Calculated properties

Calculations on CsCl-type ruthenium monosilicide with GGA-PBE yield a Hill shear modulus of 103.5 GPa, a Young's modulus (Voigt–Reuss–Hill average) of 273.3 GPa, a C11 of 495.6 GPa, a C12 of 132.2 GPa, a C44 of 69.69 GPa and a Poisson's ratio (Hill) of 0.320.
Calculations on CdGeSb2Se5 (P3m1) (+0.5% biaxial strain in the (0001) plane) with rev-vdW-DF2 yield a total energy per atom referenced to zero strain of 0.312 meV atom⁻¹ and a mean biaxial stress (tension positive) of 0.440 GPa.
Calculations on rutile-type iridium dioxide (-1% strain applied along the [001] axis) with DFT-LDA (remark: without LO-TO splitting) yield a top zone-centre optical mode of 796 cm-1. In experiments on unstrained IrO2 (rutile, P42/mnm), the highest zone-centre phonon is 752 cm⁻¹ (Raman scattering).
With GGA-PBEsol, we obtain for Ga$_5$N$_2$As$_3$ (C2) (ε$_{biax}$ = -1% in the (100) plane) a cell volume per atom of 17.1 Å3/atom.
With revTPSS, we obtain for InFeO3 (R-3) a magnetization M of 0.00 Bohr magnetons per atom.
With r2SCAN+D3(BJ), we obtain for W$_4$S$_3$Se$_5$ (P3m1) (ε$_{biax}$ = -2% in the (0001) plane) a reciprocal of the direction-averaged inverse hole effective mass of 0.976 m_e, a total energy per atom referenced to zero strain of 13.84 meV atom⁻¹ and a mean biaxial stress (tension positive) of -5.772 GPa.
With PET-OMat-S (machine-learned potential), we obtain for Cu$_4$NiCo$_2$Ir (P4/mmm) a cell volume per atom of 11.8 Å3/atom.
Calculations on Ga$_2$PtLi (Fm$\bar{3}$m) with DFT-LDA yield a K$_0$ of 125 GPa.
With r2SCAN meta-GGA, we obtain for YLuO$_3$ (P3m1) an electron effective mass m* of 0.81 m_e.
Calculations on Pb$_2$NiWO$_6$ (lead nickel tungstate) (I4/m) with r2SCAN meta-GGA yield a crystal density of 9.967 g/cm^3, an average nearest-neighbour interatomic distance of 2.084 Å, a cell parameter a of 5.592 Å, a lattice constant c of 8.024 Å and an average nearest-neighbor distance at the 12-coordinate Pb site of 2.815 Å.
With r2SCAN meta-GGA, we obtain for Zr2CN (P-3m1) a crystal density of 6.869 g/cm^3, an average nearest-neighbour interatomic distance of 2.303 Å, a cell parameter a of 3.294 Å and a lattice constant c of 16.09 Å.
With r2SCAN meta-GGA, we obtain for cubic perovskite magnesium metastannate a cell volume per atom of 12.6 Å3/atom.
Calculations on In$_3$BP$_4$ (Pm) with PET-OMat-S (machine-learned potential) yield a K$_0$ of 67 GPa.
Calculations on ZnMgTe$_2$ (P3m1) with r2SCAN+D3(BJ) yield a formation energy of -0.76 eV atom⁻¹.
With BLYP, we obtain for Sn$_2$NiPd (Pmn2$_1$) a density of states within about 0.2 eV of the Fermi energy of 0.282 states/eV per atom.
With r2SCAN+rVV10, we obtain for Ti$_2$Ba$_3$O$_7$ (Fmm2) (ε$_{biax}$ = +1% in the (001) plane) (remark: doubtful) a reciprocal of the direction-averaged inverse hole effective mass of 1.465 m_e.
Calculations on Ni$_7$CoSi$_4$ (P$\bar{3}$m1) (at 20 GPa) with GGA-PBEsol yield a density of states within about 0.4 eV of the Fermi energy of 0.523 states/eV per atom.
With GGA-PBEsol, we obtain for ZnMg$_3$O$_4$ (Pm$\bar{3}$m) (+2.4% strain applied along the [111] axis) a cell volume per atom of 9.6 Å3/atom.
With GGA-PBEsol, we obtain for Ir$_8$NbTa$_3$ (P3m1) a formation energy of -0.28 eV atom⁻¹.
Calculations on ScInO$_3$ (C2/m) with GGA-PBE yield a calculated band gap of 2.73 eV.
Calculations on ZnSiSb$_2$ (P3m1) with GGA-PBE yield a cell parameter a of 4.318 Å, a lattice constant c of 7.093 Å, a crystal density of 4.886 g/cm^3 and an average nearest-neighbour interatomic distance of 2.617 Å.
With GFN1-xTB (tight binding), we obtain for SnSi$_3$ (Fmm2) (remark: without LO-TO splitting) a top zone-centre optical mode of 474 cm-1.
Calculations on Ni$_3$LaBa$_2$O$_7$ (Pmmm) with PBE+U yield a cell volume per atom of 14.2 Å3/atom.
Calculations on a two-dimensional crystal of Zr$_2$TiHfTe$_8$ with AM05 (remark: doubtful) yield a work function Φ of 4.84 eV.